Calculated properties

[GGA-PBE] Ti3MoN2 (Imm2): calculated VBM–CBM gap = 0.0 eV
[GGA-PBEsol] Li4BrCl3 (Pm-3m): calculated VBM–CBM gap = 5.9 eV
[HSE06@PBE] zincblende indium(III) phosphide (F-43m), (110) slab, 12.5 Å film: calculated VBM–CBM gap = 1.8 eV; vs experiment: bulk InP (zincblende, F-43m): band gap = 1.42 eV (direct)
[HSE06@PBE] chalcopyrite CaGeN2: calculated VBM–CBM gap = 4.1 eV
[GGA-PBE] LiNbO3-type lithium metatantalate, (11-20) slab, 10.4 Å film: calculated VBM–CBM gap = 3.5 eV; vs experiment: bulk LiTaO3 (R3c): band gap = 4.5 eV (UV absorption edge)
[HSE06@PBE] Ca6As3BrCl2 (P31m): calculated VBM–CBM gap = 2.4 eV
[DFT-LDA] La2Pd2Pt2Ga3Al3 (P-3m1): calculated VBM–CBM gap = 0.0 eV
[GGA-PBE] NbNi3 (Pmmn), (100) slab, 4.3 Å film: calculated VBM–CBM gap = 0.0 eV